formula; symmetry; theory; formation energy per atom [eV/atom]; experiment
Ac₂CuO₄; I4/mmm, #139; hybrid DFT (HSE06); -2.66; -
lead(IV) fluoride; I4̄2m, #121; DFT (r2SCAN); -1.99; PbF4 (I4/mmm): formation enthalpy -222.3 kcal/mol (single crystal, 298 K)
Co₉Ga₈Ge₂; R3̄m, #166; DFT (r2SCAN); -0.14; -
RbNaIn2Te4; I-4; r2SCAN+rVV10; -0.75; -
NdC4SeBr; Pm; r2SCAN+rVV10; -0.87; -
LaTiGe; P4/nmm, #129; r2SCAN+rVV10; -0.73; -
Sc₃Zr₂Ga₃; P6₃/mcm, #193; DFT (r2SCAN); -0.56; -
NaCrCl3; Cc; PBE+U; -1.64; -
beta-strontium carbodiimide; R3̄m, #166; DFT (PBE); -0.84; SrCN2 (phase not stated): formation enthalpy -72.5 kcal/mol (298 K)
LiLa₂VO₆; P2₁/c, #14; DFT (r2SCAN); -3.20; -
tetragonal yttrium oxide fluoride; -; DFT (r2SCAN); -4.19; YOF (R-3m): formation enthalpy -1235 kJ/mol, or -4.266 eV/atom (powder, 298 K, oxide melt drop solution calorimetry)
Lu3O4Cl; Cm; DFT (r2SCAN); -3.60; -